Calculations on CaPtAl intermetallic (P4/nmm) with PET-MAD-S 1.6 (machine-learned potential) yield a mean atomic volume of 21.1 Å³ per atom. Measurements on CaPtAl (Pnma) find a volume of 19.82 Å³/atom (293 K, diffraction). Calculations on scandium zinc aluminum oxide (ScZnAlO4) (Imma) with BEEF-vdW yield a mean atomic volume of 11.1 Å³ per atom. Calculations on PtCu intermetallic (P4mm) with DFT-HSE06 yield a mean atomic volume of 13.6 Å³ per atom. With optB88-vdW, we obtain for CsRbSbF5 (Amm2) (-1.6% biaxial strain in the (100) plane) a mean atomic volume of 20.0 Å³ per atom. With DFT-r2SCAN, we obtain for ordered Mg0.6Zn0.4S0.6Se0.4 (R3m) a mean atomic volume of 22.8 Å³ per atom. Calculations on rhombohedral graphite (carbon) (under an applied pressure of 3 GPa) with DFT (LDA) yield a mean atomic volume of 7.7 Å³ per atom. Measurements on C (R-3m) at ambient pressure find a volume of 8.74 Å³/atom (diffraction). Calculations on GaB5P6 (P31m) with PBEsol+D3 yield a mean atomic volume of 12.7 Å³ per atom. Calculations on Cd2MgS2Te (Imm2) with DFT (LDA) yield a mean atomic volume of 25.9 Å³ per atom.